Computed values

| Crystal | Space group | System | measured | Functional | Remark | Result |
|---|---|---|---|---|---|---|
| Cs1 Li1 Te2 Zn1 | I-4m2, No. 119 | - | - | r2SCAN meta-GGA | - | V/N 31.7 Å^3/atom |
| In2 N1 Zr6 | Fm-3m, No. 225 | - | - | r²SCAN-L | - | heat of formation -0.59 eV/atom |
| Ca2 N4 Sn1 Zr1 | P2/m, No. 10 | P = 4 GPa | - | MACE-MPA-0 (machine-learned potential) | without LO-TO splitting | highest phonon wavenumber at q = 0 (without LO–TO splitting) 581 cm⁻¹ |
| Cu3 S2 Sb1 Te2 | Cmm2, No. 35 | - | - | DFT (PBEsol) | - | heat of formation 0.01 eV/atom |
| ordered LaCuGe<sub>0.5</sub>Sn<sub>0.5</sub> | P-6m2, No. 187 | - | - | DFT-LDA | - | calculated band gap 0.00 eV |
| Al3 Cu1 La2 | P3m1, No. 156 | - | - | DFT (PBEsol) | doubtful | c-axis unscreened plasma energy 2.357 eV |
| Ta2TiVSi4 | Pmm2 | - | - | PET-OMAD-S (machine-learned potential) | without LO-TO splitting | highest phonon wavenumber at q = 0 (without LO–TO splitting) 430 cm⁻¹ |
| Cu1 S1 Tl1 | P4/nmm, No. 129 | at the lattice parameters of TlCuSe | - | r²SCAN+rVV10 | without LO-TO splitting | highest phonon wavenumber at q = 0 (without LO–TO splitting) 255 cm⁻¹ |
| Fe5 Mn3 | R32, No. 155 | - | - | r2SCAN meta-GGA | - | magnetic moment per atom 3.06 μB/atom |
| Al2 Sr1 Zn2 | P4/mmm, No. 123 | - | - | r2SCAN meta-GGA | - | out-of-plane (c-axis) ρλ product 18.96 10⁻¹⁶ Ω m² |
| Zn5Hg3S8 | P3m1 | - | - | r2SCAN meta-GGA | - | frequency of the lowest Γ-point optical mode (negative values denote imaginary frequencies) 16.34 cm⁻¹ |
| HP3-SiS<sub>2</sub> | - | - | a = 5.42, c = 8.718 Å (X-ray diffraction); SiS2 (orthorhombic, Ibam): density = 2.02 g/cm³ | r2SCAN meta-GGA | - | unit cell dimension a 5.545 Å; lattice parameter c 8.696 Å; calculated density 2.291 g/cm3; average nearest-neighbor distance ⟨d<sub>NN</sub>⟩ 2.136 Å; average distance d<sub>avg</sub> from S to the 2 nearest atoms 2.136 Å |
| Mn2 P1 | P4/nmm, No. 129 | - | - | DFT (PBEsol) | not the ground state | bulk modulus K 179 GPa |
| Ga1 H1 K1 P1 | P3m1, No. 156 | - | - | evGW@r²SCAN | - | calculated E<sub>g</sub>^dir 3.573 eV |
| Fe1 Ge1 K2 Te4 | I-42m, No. 121 | -1% [001] uniaxial strain | - | PBEsol+SOC | - | magnetic moment per atom 0.50 μB/atom |
| YNbO4 | P2/c | - | YNbO4 (M fergusonite (monoclinic), C2/c): highest zone-centre phonon = 832 cm⁻¹ (Raman-active modes only, Raman spectroscopy) | r2SCAN meta-GGA | without LO-TO splitting | highest phonon wavenumber at q = 0 (without LO–TO splitting) 805 cm⁻¹ |
| Li2InCl3 | Immm | - | - | BEEF-vdW | - | heat of formation -1.63 eV/atom |
| B4 Ca1 Y1 | P6/mmm, No. 191 | at the lattice parameters of CaScB<sub>4</sub> | - | HSE06 hybrid DFT | - | calculated band gap 0.00 eV |
| Zn3CdSSeTe2 | Cm | - | - | DFT (PBEsol) | doubtful | static dielectric constant κ 11.4 |
| B4N2PAs | R3m | +0.8% uniaxial strain along [11-20] | - | r2SCAN meta-GGA | without LO-TO splitting | highest phonon wavenumber at q = 0 (without LO–TO splitting) 1087 cm⁻¹ |
| Li1 Lu1 Pd1 Sn1 | F-43m, No. 216 | - | - | DFT (PBEsol) | - | elastic stiffness coefficient c<sub>44</sub> 77.72 GPa; ν<sub>VRH</sub> 0.264; longitudinal sound velocity v<sub>l</sub> (polycrystalline) 4.224 km/s; aggregate shear-wave velocity V<sub>S</sub> 2.391 km/s; Debye temperature from elastic wave velocities 303.3 K |
| Al3 As3 Ga1 N1 | R3m, No. 160 | - | - | DFT (PBEsol) | - | heat of formation -0.28 eV/atom |
| Ba5 O1 Sb2 Se1 | P4/mmm, No. 123 | - | - | DD-RSH-CAM | - | calculated band gap 1.33 eV |
| As1 Ca2 Ir3 | R-3m, No. 166 | - | - | TM | - | DOS within ~0.2 eV of E<sub>F</sub> 0.518 states/eV per atom |
| In2 Pt1 | Fm-3m, No. 225 | - | volume = 21.37 Å³/atom (diffraction) | rVV10 | - | V/N 23.4 Å^3/atom |
| Ag1 F6 Ta1 | R-3m, No. 166 | - | - | DFT (PBEsol) | doubtful | harmonic average of the effective mass of holes over crystal directions 3.564 m_e |
| Ti2AlN | R-3m | - | Ti2AlN (MAX phase, P63/mmc): band gap = 0 eV (a metal, no gap) | BEEF-vdW | - | calculated band gap 0.00 eV |
| Ag1 Cu1 | P6/mmm, No. 191 | - | - | HSE06 hybrid DFT | - | heat of formation 0.23 eV/atom |
| Zn2TeSe | Cm | +2.4% biaxial strain in the (001) plane, other dimensions held | unstrained ZnSe0.5Te0.5 (alloy, F-43m): band gap = 2.12 eV | mBEEF | - | calculated band gap 1.51 eV |
| Cd2 Mg3 Te6 Zn1 | P1, No. 1 | - | - | vdW-DF-cx | - | heat of formation -0.58 eV/atom |
| Ge2 Ta1 | I4/mmm, No. 139 | - | - | PET-OMat-S (machine-learned potential) | without LO-TO splitting | highest phonon wavenumber at q = 0 (without LO–TO splitting) 207 cm⁻¹ |
| Al4 Co3 Ru1 | P4/mmm, No. 123 | - | - | HISS | - | DOS within ~0.2 eV of E<sub>F</sub> 0.145 states/eV per atom |